Calculated properties

Mn1 Ni2 Pt1 [Pmm2] (+2% equibiaxial strain in (001), other strain components zero) was studied in PBEsol, where its magnetic moment per atom equals 1.30 Bohr magnetons per atom. Within PBE, a two-dimensional crystal of Hf1 S2 Se2 Ti1 (+1.6% uniaxial strain along the shortest lattice vector) is found to have an in-plane transverse strain of -0.335 %. Bi1 La4 Sb1 [Fmm2] was studied in r2SCAN+SOC, where its computed bandgap energy equals 0.00 eV. Within rVV10, S1 Te1 Ti1 [P-6m2] is found to have a cell volume per atom of 23.4 Å³/atom. Within PBE, B3 Fe1 Ni2 [C2/m] (shear strain of +2.25% between the [100] and [010] directions) is found to have a magnetic moment per atom of 0.12 Bohr magnetons per atom. Ge1 N8 Si2 Sn3 [Pm] ((100) in-plane biaxial strain of +0.75%) was studied in r2SCAN (remark: doubtful), where its reciprocal of the direction-averaged inverse hole effective mass equals 1.705 m_e. rutile SnO2 [P4_2/mnm] ((001) in-plane biaxial strain of +1%) was studied in PBE+D3(BJ), where its cell volume per atom equals 12.5 Å³/atom. In experiments on unstrained SnO2 (P42/mnm), the volume is 11.97 Å³/atom (diffraction). Within PBE, Bi1 S2 Se2 Ta1 [Cm] (uniaxially strained by +3% along [010], zero transverse strain) is found to have an average DOS within approximately ±0.2 eV of the Fermi level of 0.253 states/eV per atom. Within SevenNet-0 (machine-learned potential), Ba4 O12 Sb1 Sc1 Ta2 [P4/mmm] (uniaxial strain ε = +1% along [110]) is found to have a cell volume per atom of 15.1 Å³/atom. Within r2SCAN, Ti3Rh5 [Pbam] is found to have an average DOS within approximately ±0.4 eV of the Fermi level of 0.483 states/eV per atom. Ge3 N4 [I-43d] was studied in PBEsol, where its me* equals 0.21 m_e. Pt4GeSi3 [Pm] (+2% uniaxial strain along [100], other dimensions held) was studied in LDA, where its average DOS within approximately ±0.2 eV of the Fermi level equals 0.240 states/eV per atom, its elastic strain energy equals 4.897 meV per atom and its applied uniaxial stress (σ > 0 for tension) equals 4.925 GPa. Mg1 S1 [P6_3mc] was studied in B3LYP, where its computed direct band gap equals 5.009 eV. Ti2CSn MAX phase (shear strain of +2.25% between the [0001] and [1-100] directions) was studied in PET-MAD-S 1.6 (machine-learned potential), where its elastic strain energy equals 2.143 meV per atom and its shear stress σs equals 1.988 GPa. Ga8Se5S3 [P3m1] was studied in PET-OMat-S+D3(BJ) (machine-learned potential), where its cell volume per atom equals 23.4 Å³/atom. Fe7 Pd1 [Cmmm] was studied in PET-OMat-S (machine-learned potential), where its lowest Γ-point phonon frequency excluding acoustic modes (imaginary reported as negative) equals -28.10 cm-1.